DFT results

Within r²SCAN, double perovskite Ba2NiMoO6 in Fm-3m is found to have a largest atomic magnetic moment of 1.66 μB, a magnetization of 0.00 T and a ferromagnetic stabilization energy relative to the lowest competing magnetic order of -27 meV per magnetic atom. Measurements on it find an ordered moment of 2.04 μB (for Ni, by neutron diffraction, on a powder).
Within r²SCAN, Fe4AlGe in C2/m is found to have a largest atomic magnetic moment of 2.62 μB, a magnetization of 1.57 T, an abs((N_↑ − N_↓)/(N_↑ + N_↓)) at E_F of 30 % and a ferromagnetic stabilization energy relative to the lowest competing magnetic order of 88 meV per magnetic atom.
Within r2SCAN+U, Rb3Mn2F7 in I4/mmm is found to have a largest atomic magnetic moment of 4.24 μB, a magnetization of 0.00 T and a ferromagnetic stabilization energy relative to the lowest competing magnetic order of -24 meV per magnetic atom.
Within r2SCAN+U, Ca2TaMoO6 in P21/c is found to have a largest atomic magnetic moment of 1.70 μB, a magnetization of 0.00 T and a ferromagnetic stabilization energy relative to the lowest competing magnetic order of -14 meV per magnetic atom.
MgFe2Cr3O8 in R3m was studied in r2SCAN+U, where its largest atomic magnetic moment equals 3.99 μB, its magnetization equals 0.00 T and its ferromagnetic stabilization energy relative to the lowest competing magnetic order equals -45 meV per magnetic atom.
Within r2SCAN+U, Na2MgMnO4 in P2/c is found to have a largest atomic magnetic moment of 2.67 μB, a magnetization of 0.00 T and a ferromagnetic stabilization energy relative to the lowest competing magnetic order of -1 meV per magnetic atom.
Ni23B6 in Fm-3m was studied in r²SCAN, where its largest atomic magnetic moment equals 1.03 μB, its magnetization equals 0.00 T, its abs((N_↑ − N_↓)/(N_↑ + N_↓)) at E_F equals 0.00 % and its ferromagnetic stabilization energy relative to the lowest competing magnetic order equals -18 meV per magnetic atom.
Within r2SCANh, Ta3O8 in Pmma is found to have a largest atomic magnetic moment of 0.22 μB, a magnetization of 0.08 T and a ferromagnetic stabilization energy relative to the lowest competing magnetic order of 2 meV per magnetic atom.
Within r²SCAN, LaCr2Si2C in P4/mmm is found to have a largest atomic magnetic moment of 1.54 μB, a magnetization of 0.00 T, an abs((N_↑ − N_↓)/(N_↑ + N_↓)) at E_F of 0.00 % and a ferromagnetic stabilization energy relative to the lowest competing magnetic order of -11 meV per magnetic atom.
Within r²SCAN, Sc4Ag2O in I4/mmm (remark: the magnetic order is undecided) is found to have a largest atomic magnetic moment of 0.15 μB, a magnetization of 0.14 T and an abs((N_↑ − N_↓)/(N_↑ + N_↓)) at E_F of 58 %.
Within r²SCAN, Ba2CoH6 in Fm-3m is found to have a largest atomic magnetic moment of 0.49 μB, a magnetization of 0.00 T, an abs((N_↑ − N_↓)/(N_↑ + N_↓)) at E_F of 0.00 % and a ferromagnetic stabilization energy relative to the lowest competing magnetic order of -19 meV per magnetic atom.
Sr3RuO6 in R-3 was studied in r²SCAN, where its largest atomic magnetic moment equals 1.18 μB, its magnetization equals 0.15 T, its abs((N_↑ − N_↓)/(N_↑ + N_↓)) at E_F equals 100 % and its ferromagnetic stabilization energy relative to the lowest competing magnetic order equals 7 meV per magnetic atom.
CaGd2O4 in Fd-3m was studied in r²SCAN, where its largest atomic magnetic moment equals 6.86 μB, its magnetization equals 0.00 T and its ferromagnetic stabilization energy relative to the lowest competing magnetic order equals -4 meV per magnetic atom.
Heusler Co2VSi was studied in r²SCAN, where its largest atomic magnetic moment equals 1.20 μB, its magnetization equals 0.78 T, its abs((N_↑ − N_↓)/(N_↑ + N_↓)) at E_F equals 100 % and its ferromagnetic stabilization energy relative to the lowest competing magnetic order equals 99 meV per magnetic atom.
Ti15VO24 in P1 was studied in r²SCAN (remark: the magnetic order is undecided), where its largest atomic magnetic moment equals 1.76 μB, its magnetization equals 0.05 T and its ferromagnetic stabilization energy relative to the lowest competing magnetic order equals 2 meV per magnetic atom.
CaMnC in P4/nmm was studied in r2SCAN+rVV10, where its largest atomic magnetic moment equals 1.86 μB, its magnetization equals 0.00 T, its abs((N_↑ − N_↓)/(N_↑ + N_↓)) at E_F equals 0.00 % and its ferromagnetic stabilization energy relative to the lowest competing magnetic order equals -14 meV per magnetic atom.
Within r²SCAN, GdZnAlGe2 in P3m1 (remark: the magnetic order is undecided) is found to have a largest atomic magnetic moment of 7.03 μB, a magnetization of 0.79 T, an abs((N_↑ − N_↓)/(N_↑ + N_↓)) at E_F of 61 % and a ferromagnetic stabilization energy relative to the lowest competing magnetic order of -1 meV per magnetic atom.
Within r²SCAN, MnFe2Co in Fm-3m is found to have a largest atomic magnetic moment of 3.31 μB, a magnetization of 2.61 T, an abs((N_↑ − N_↓)/(N_↑ + N_↓)) at E_F of 68 % and a ferromagnetic stabilization energy relative to the lowest competing magnetic order of 104 meV per magnetic atom.
double perovskite Ba2CaOsO6 was studied in r²SCAN, where its largest atomic magnetic moment equals 0.90 μB, its magnetization equals 0.16 T, its abs((N_↑ − N_↓)/(N_↑ + N_↓)) at E_F equals 100 % and its ferromagnetic stabilization energy relative to the lowest competing magnetic order equals 5 meV per magnetic atom.
Within r2SCAN+U, Li3V5O10 in P1 (remark: the magnetic order is undecided) is found to have a largest atomic magnetic moment of 1.46 μB, a magnetization of 0.00 T and a ferromagnetic stabilization energy relative to the lowest competing magnetic order of 0.0 meV per magnetic atom.
GeMoO2 in P2/c was studied in r2SCAN+U, where its largest atomic magnetic moment equals 1.68 μB, its magnetization equals 0.00 T, its abs((N_↑ − N_↓)/(N_↑ + N_↓)) at E_F equals 0.00 % and its ferromagnetic stabilization energy relative to the lowest competing magnetic order equals -146 meV per magnetic atom.
Zr5Bi in Cmmm was studied in r²SCAN, where its largest atomic magnetic moment equals 0.14 μB, its magnetization equals 0.03 T, its abs((N_↑ − N_↓)/(N_↑ + N_↓)) at E_F equals 7 % and its ferromagnetic stabilization energy relative to the lowest competing magnetic order equals 4 meV per magnetic atom.
LaMn2P2 in I4/mmm was studied in r²SCAN, where its largest atomic magnetic moment equals 3.48 μB, its magnetization equals 0.00 T, its abs((N_↑ − N_↓)/(N_↑ + N_↓)) at E_F equals 0.00 % and its ferromagnetic stabilization energy relative to the lowest competing magnetic order equals -202 meV per magnetic atom.
Sr4V4O11 in C2 was studied in r2SCAN+U+rVV10, where its largest atomic magnetic moment equals 1.41 μB, its magnetization equals 0.00 T and its ferromagnetic stabilization energy relative to the lowest competing magnetic order equals -17 meV per magnetic atom.